First-principles data

[DFT-LDA] B1 NaH, under biaxial strain of +1% in the (001) plane: mean atomic volume = 13 Å³ per atom [observed: unstrained NaH (Fm-3m): volume 14.53 Å³/atom (diffraction)]
[PET-OMat-S (machine-learned potential)] L12 Ni3Pt (Pm-3m), +0.75% biaxial strain in the (001) plane: E_strained − E_unstrained = 1.057 meV per atom, mean in-plane stress (negative in compression) = 1.834 GPa
[r2SCAN meta-GGA] YInN2 (P4/nmm), +1.5% biaxial strain in the (001) plane: E_strained − E_unstrained = 5.165 meV per atom, mean in-plane stress (negative in compression) = 3.851 GPa
[r2SCAN meta-GGA] VTi2ZrO8 (Cm) (remark: doubtful): harmonic mean of the directional hole effective masses = 5.109 mₑ
[DFT-LDA] InAg2Mg (Fm-3m), with the lattice vectors of LiAg2In: D(E) averaged from about 0.2 eV below to about 0.2 eV above E_F = 0.193 states/eV per atom, ⟨v_F⟩ = 14.58 10⁵ m/s
[DFT (PBEsol)] Ge5Si3 (P3m1), at 0.5 GPa: calculated lowest direct bandgap = 0.440 eV
[DFT (PBEsol)] ordered Ga0.75Al0.25P (P3m1): calculated lowest direct bandgap = 1.429 eV
[DFT (PBEsol)] PdPt7GeSi7 (Pm), under biaxial strain of +1% in the (001) plane: calculated band-gap energy = 0.0 eV
[PET-MAD-S 1.6 (machine-learned potential)] GaBNSb (R3m), at 3 GPa: mean atomic volume = 15 Å³ per atom
[DFT (PBEsol)] AlInPAs (R3m), under biaxial strain of -1% in the (10-10) plane: E_strained − E_unstrained = 2.020 meV per atom, mean in-plane stress (negative in compression) = -1.341 GPa
[DFT (PBEsol)] Tl3SbS3 (R3m), uniaxial [11-20] strain of +0.75% (remark: doubtful): total (electronic + ionic) dielectric constant = 25
[PBE+D3(BJ)] Al3InN3As (P3m1), with the lattice vectors of InGa3N3As: calculated band-gap energy = 0.0 eV
[MS2] BaCaTi2O6 (P4mm), -3% biaxial strain in the (001) plane: harmonic mean of the directional hole effective masses = 1.481 mₑ
[DFT (PBEsol)] MnCd3As2I2 (P3m1), uniaxial [1-100] strain of -1%: lattice parameter along the a axis = 4.434 Å, lattice parameter c = 14.84 Å, theoretical density = 5.189 g/cm³, average nearest-neighbor distance ⟨d_NN⟩ = 2.608 Å, min. As–1NN distance = 2.398 Å, largest As–ligand distance in the first coordination shell = 2.576 Å
[PET-OMat-S (machine-learned potential)] SnAgNi2 (Fm-3m), under biaxial strain of +0.8% in the (111) plane: E_strained − E_unstrained = 1.409 meV per atom, mean in-plane stress (negative in compression) = 1.909 GPa
[SCAN] ordered Zr0.5Ti0.5N (R-3m): D(E) averaged from about 0.2 eV below to about 0.2 eV above E_F = 0.390 states/eV per atom, ⟨v_F⟩ = 6.866 10⁵ m/s